Computed values

Compound & Symmetry & Theory & Remark & Theoretical band gap [eV] & observed \\
\hline
Pb$_2$HgO$_2$Cl$_2$ & C2/m & hybrid DFT (HSE06) & - & 3.2 & - \\
HoOF & P$\bar{4}$3m & hybrid DFT (HSE06) & 4f levels left out & 6.9 & - \\
Cu$_2$ZnSiO$_4$ & C2/c & DD-r2SCANH with spin-orbit coupling & - & 3.3 & - \\
HfAsS$_4$ & Pm & r2SCAN+rVV10 & - & 0.1 & - \\
TlScO2 & Pmmn & hybrid DFT (HSE06) & - & 1.0 & - \\
LiPtInPb & F$\bar{4}$3m & r2SCAN+rVV10 & - & 0.0 & - \\
Ra$_3$Ga$_2$O$_5$Br$_2$ & I4/mmm & hybrid DFT (HSE06) & - & 2.2 & - \\
Ba$_2$Be$_4$Al$_2$O$_9$ & P3 & DFT (r2SCAN) & - & 4.8 & - \\
KYS$_2$ & R$\bar{3}$m & hybrid DFT (HSE06) & - & 3.3 & KYS2 (R-3m): band gap 4.01 eV (doped, band edge in photoluminescence excitation) \\
Nb$_2$Al$_2$Si$_2$H & P1 & DFT (r2SCAN) & - & 0.0 & - \\
AlOCl & Pmmn & DFT (r2SCAN) & - & 6.7 & - \\
α-HfNBr & - & hybrid DFT (HSE06) & - & 3.2 & - \\
Li$_3$TcO$_5$ & C2/m & hybrid DFT (HSE06) & - & 2.8 & - \\
delafossite LaCuO$_2$ & R$\bar{3}$m & hybrid DFT (HSE06) & - & 3.9 & - \\
ZnBeS$_2$ & R3m & an optimally tuned hybrid with spin-orbit coupling & - & 4.5 & - \\
CdGeO3 ilmenite & R-3 & hybrid DFT (HSE06) & - & 3.4 & - \\